Computed values

Formula & Symmetry & Case & measured & Method & Remark & Result \\
\hline
orthorhombic perovskite sodium trifluoromanganate & - & - & - & r²SCANh & - & theoretical energy gap 4.39 eV \\
Ag3CuS2 & I41/amd, tetragonal & - & - & DFT (PBEsol) & - & heat of formation -0.04 eV per atom \\
Ca2InNbO6 & P21/c, monoclinic & - & volume 12.52 Å³/atom (diffraction) & DFT-LDA & - & atomic volume 12.0 Å³ per atom \\
silicon diphosphate (SiP2O7) & Pa-3, cubic & - & highest zone-centre phonon 1234 cm⁻¹ (cubic, polycrystal, Ag mode, Raman spectroscopy) & revPBE & without LO-TO splitting & highest optical phonon frequency at Γ 1291 cm⁻¹ \\
B2 thallium monobromide & - & - & bulk modulus 22.3 GPa (single crystal, 298 K, from single-crystal elastic constants) & HSEsol & - & bulk elastic modulus 26 GPa \\
SrSn2Se4 & Fdd2 & - & - & PBE+D3 & it relaxed far from the starting structure & theoretical minimum direct band gap 1.20 eV \\
alpha-manganic oxide & Pbca, orthorhombic & - & formation enthalpy -958 kJ/mol (orthorhombic) & HSE06 hybrid DFT & - & heat of formation -1.90 eV per atom \\
sodium hydride (NaH) & Fm-3m, cubic & - & volume 14.53 Å³/atom (diffraction) & AM05 & - & atomic volume 14.2 Å³ per atom \\
CdI2-type MgI2 & P-3m1 & - & formation enthalpy -366.9 kJ/mol, or -1.268 eV/atom (hexagonal, 298 K) & BLYP & it relaxed far from the starting structure & heat of formation -1.13 eV per atom \\
cotunnite-type barium diiodide & - & - & a = 8.922, b = 5.304, c = 10.695 Å (quoted from Brackett et al., on the paper's own axes) & DFT (PBE) & - & unit-cell edge length a 8.972 Å; unit-cell parameter b 5.429 Å; unit-cell edge length c 10.841 Å \\
EuOs4Sb12 & Im-3, cubic & - & saturation moment per atom 0.353 μB (filled skutterudite, single crystal, printed per Eu) & DFT (PBEsol) & - & net magnetization 0.36 Bohr magnetons per atom \\
spinel zinc iron oxide & Fd-3m, cubic & - & a = 8.441 Å (spinel, X-ray powder diffraction) & r²SCAN+rVV10 & - & unit-cell edge length a 8.400 Å \\
rock-salt barium monosulfide & - & - & band gap 3.78 eV (rock salt, indirect) & rVV10 & - & theoretical energy gap 2.08 eV \\
inverse spinel magnesium ferrite & Imma, orthorhombic & - & MgFe2O4 (alloy, Fd-3m): bulk modulus 176.3 GPa (ultrasonics at 300 MPa) & PBEsol, Reuss's bound at 300 K, on the crystal relaxed again in that & - & bulk elastic modulus 159 GPa \\
Ba4Ru3O10 & Cmce, orthorhombic & - & - & B3LYP & - & heat of formation -2.13 eV per atom \\
manganese(II) metasilicate clinopyroxene & - & - & - & LAK & - & aggregate shear modulus 48.3 GPa; Young's modulus (isotropic average) 121 GPa; Poisson's ratio (polycrystalline average) 0.250; elastic stiffness constant C11 200 GPa; elastic stiffness constant C12 81.3 GPa; elastic stiffness constant C13 70.1 GPa \\
caesium iodate (CsIO3) & R3m, rhombohedral & - & a = 6.605, c = 8.087 Å (296 K, diffraction) & DFT-LDA & - & unit-cell edge length a 6.361 Å; unit-cell edge length c 7.744 Å \\
hexagonal Sc3In & - & - & - & r2SCAN meta-GGA & - & binding energy per atom relative to free atoms 4.00 eV per atom \\
BaY2CuO5 & Pnma & - & - & r²SCANh & in its own antiferromagnetic order & net magnetization 0.00 Bohr magnetons per atom \\
iron thiophosphate (FePS3) & C2/m, monoclinic & - & highest zone-centre phonon 580 cm⁻¹ (at room temperature, by Raman scattering, on a single crystal) & DFT (PBEsol) & without LO-TO splitting & highest optical phonon frequency at Γ 504 cm⁻¹ \\
B1 gadolinium monoarsenide & - & - & a = 5.854 Å & r²SCANh & - & unit-cell edge length a 5.891 Å \\
B2 ScCu & - & - & volume 17.26 Å³/atom (diffraction) & r²SCANh & - & atomic volume 17.0 Å³ per atom \\
ScNi2 & Fd-3m, cubic & - & - & vdW-DF3-opt2 & - & net magnetization 0.00 Bohr magnetons per atom \\
potassium lead chloride (KPb2Cl5) & P21/c, monoclinic & - & - & DFT-LDA & - & heat of formation -1.55 eV per atom \\
alpha-dibismuth trimolybdenum dodecaoxide & - & - & band gap 2.88 eV & revPBE & - & theoretical energy gap 3.29 eV \\
spinel ZnGa2O4 & Fd-3m & - & bulk modulus 233 GPa (spinel) & vdW-DF2 & - & bulk elastic modulus 148 GPa \\
sodium monoxide (Na2O) & Fm-3m, cubic & - & volume 14.25 Å³/atom (diffraction) & AM05 & - & atomic volume 14.3 Å³ per atom \\
hcp elemental ruthenium & P63/mmc, hexagonal & - & volume 13.57 Å³/atom (diffraction) & AM05 & - & atomic volume 13.2 Å³ per atom \\
NaCl-type thulium(II) telluride & - & 4f electrons not frozen in the core, structure relaxed with r2SCAN+U & band gap 0.3 eV (approximate value) & r²SCAN0 & - & theoretical energy gap 1.19 eV \\
LiBa4Ga5Se12 & P-421c, tetragonal & r2SCAN+rVV10 optimized structure & - & TASK & - & theoretical minimum direct band gap 3.28 eV \\
magnesium thioindate (MgIn2S4) & Imma, orthorhombic & - & - & HSE06 hybrid DFT & - & theoretical energy gap 2.01 eV \\
strontium metatantalate (SrTa2O6) & Pnma, orthorhombic & structure from r2SCAN relaxation & band gap 4.4 eV (powder, diffuse-reflection absorption spectroscopy) & DD-r²SCANH with spin-orbit coupling & - & theoretical energy gap 5.70 eV \\